compound; symmetry; case; theory; remark; result; experimental value
ZrWSe₂Te₂; P3m1; Ga atom occupying a Zr lattice site (Ga_Zr), 1 out of 4; PET-OMat-S (machine-learned potential); doubtful: it includes the strain energy of another functional's geometry; substitutional energy 1.81 eV; -
Pd₅InP; P4/mmm; As atom occupying a P lattice site (As_P), 25% As doping; optB88-vdW; -; D(E) averaged from about 0.4 eV below to about 0.4 eV above E_F 0.221 states/eV per atom; -
thallium monoselenide (TlSe); I4/mcm; (101) facet, d_slab = 7.8 Å; HSE03; doubtful: the cells may differ in a second way, such as a distortion that only some of them made, so their differences needn't come from the stated change; calculated band gap 0.93 eV; bulk TlSe (I4/mcm): band gap 0.74 eV (298 K)
(010) In₃AsSb₂ surface; Imm2; d_slab = 20.3 Å; GGA-PBE; -; EA 4.49 eV; -
CoNi3SiGe3; Pm; -; r²SCAN; -; D(E) averaged from about 0.4 eV below to about 0.4 eV above E_F 0.316 states/eV per atom; -
β-trisilicon tetranitride; P6₃/m; Sb atom occupying a Si lattice site (Sb_Si), 1 out of 12; PW91; doubtful; "net magnetic moment of the simulation cell (spin only) 0.498 μB; largest atomic spin magnetic moment 0.107 μB"; -
Cd3SeTe2; P3m1; (11-20) surface, 8.9 Å film; HSE; -; EA 3.58 eV; -
LiIrGa₂; -; (110)-cut slab, approx. thickness 8 Å, Mg instead of the outermost Li; r2SCAN+rVV10; -; D(E) averaged from about 0.2 eV below to about 0.2 eV above E_F 0.428 states/eV per atom; -
WMoTeSe₃; P1; Sb atom occupying a Se lattice site (Sb_Se) (site 3 of 6), 1 out of 12; rVV10; -; substitutional energy 1.81 eV; -
ordered Sn₀.₂Si₀.₈C; P3m1; Ge atom occupying a Sn lattice site (Ge_Sn), 1 out of 4; HSE06@PBE; -; "calculated largest eigenvalue gap in the neighborhood of the Fermi level 1.957 eV; calculated energy of the lowest unoccupied state relative to the highest occupied state 1.957 eV"; -
Heusler Co₂FeSi; -; neutral Co vacancy (V_Co), calculated in a cell of 32 atoms; revPBE; doubtful; "D(E) averaged from about 0.4 eV below to about 0.4 eV above E_F 0.719 states/eV per atom; spin polarization around the Fermi energy -44.76 %"; -
ordered W₀.₅Mo₀.₅O₂; Cm; isolated sheet, 2-layer slab; GGA-PBE; -; IP 6.37 eV; -
MgSb₂; P2₁/m; -; optB88-vdW; -; D(E) averaged from about 0.2 eV below to about 0.2 eV above E_F 0.318 states/eV per atom; -
CuPt-type In₀.₅Ga₀.₅As; -; neutral As-on-In antisite (As_In), calculated in a cell of 28 atoms; GGA-PBEsol; doubtful; "net magnetic moment of the simulation cell (spin only) 0.249 μB; largest atomic spin magnetic moment 0.043 μB"; -
copper silver sulfide (AgCuS); Cmcm; (010) facet, d_slab = 13.5 Å; r²SCAN; -; IP 4.93 eV; -
Zn₅S₂Se₂Te; Imm2; -; r²SCAN; -; formation enthalpy -0.82 eV atom⁻¹; -
Zr₂Mo₂S₇Br; Pm; closely spaced impurity pair; PBE+D3(BJ); -; pair association energy (negative favors association) 0.048 eV; -
Zr₂Zn; -; (100)-cut slab, approx. thickness 8 Å, Au instead of the outermost Zn; GGA-PBE; -; work function φ 3.63 eV; -
ordered GaTe₀.₅Se₀.₅; R3m; isolated sheet, 1 ML; PBEsol+D3; -; calculated E_g^dir 1.368 eV; GaTe0.5Se0.5 (alloy, monoclinic, C2/m): band gap 1.8 eV (nanostructure, photoluminescence)
HfZrTiGeO₈; I4̄; -; r²SCAN; -; formation enthalpy -3.18 eV atom⁻¹; -
Sc₃InAlGaN₆; Cm; -; GGA-PBEsol; -; electron effective mass 0.47 m₀; -
(112̄0) GeSnSSe surface; R3m; d_slab = 8.0 Å; GGA-PBEsol; -; "average nearest-neighbor distance 2.525 Å; z_max − z_min of the slab's atomic positions 6.133 Å; smallest interatomic separation 2.436 Å"; -
PdNiSi2; P21/m; neutral Ni vacancy, 32-atom cell; r²SCAN; -; D(E) averaged from about 0.4 eV below to about 0.4 eV above E_F 0.297 states/eV per atom; -
GaAlNP; Pmm2; neutral P-on-N antisite (P_N), calculated in a cell of 32 atoms; GGA-PBEsol; -; "average outward breathing displacement of the defect's nearest neighbours 0.328 Å; largest displacement of a host atom 0.387 Å"; -
zinc-blende cadmium(II) telluride; -; -; r²SCAN; doubtful: it includes the strain energy of another functional's geometry; formation enthalpy -0.56 eV atom⁻¹; formation enthalpy -92.5 kJ/mol (single crystal, 298 K)
(100) HfNi₂Si₂ surface; I4/mmm; d_slab = 5.6 Å; PW91; -; work function φ 4.64 eV; -
Ti₃C₂F; P4̄m2; -; LDA; doubtful: it includes the strain energy of another functional's geometry; formation enthalpy -1.03 eV atom⁻¹; -
CuCo2S4; Fd-3m; Si substituting for Co, 25% Si; LDA; -; D(E) averaged from about 0.4 eV below to about 0.4 eV above E_F 0.497 states/eV per atom; -
BeBrCl; Ima2; -; PBEsol+D3; -; calculated band gap 5.57 eV; -
WMoSe₂Te₂; P3m1; Cl atom occupying a Se lattice site (Cl_Se) (next to 3 Mo), 1 out of 8; LDA; -; "calculated largest eigenvalue gap in the neighborhood of the Fermi level 0.422 eV; calculated energy of the lowest unoccupied state relative to the highest occupied state 0.000 eV"; -
In3AlGaAs5; Cm; -; GGA-PBEsol; -; "average distance d_avg from Ga to the 4 nearest atoms 2.473 Å; average distance d_avg from Al to the 4 nearest atoms 2.471 Å"; -
HfZr2TiO8; C222; -; GGA-PBEsol; -; "lattice parameter along the a axis 5.558 Å; lattice parameter b 10.39 Å; lattice parameter c 5.565 Å"; -